Q: What does HSE06@PBE give for orthorhombic ordered Ga$_{0.8}$Al$_{0.2}$P (100) (#44) (thickness t = 5.8 Å)?
A: The electron affinity is 4.78 eV.

Q: What does DFT-LDA give for the (111) surface of Cu2O (Pn-3m) (7.2 Å film)?
A: The ionization potential is 5.15 eV.
In experiments on the (111) surface of Cu2O (Pn-3m), the ionisation energy is 5.78 eV ((111) face, 90 K, 6 eV laser photoemission).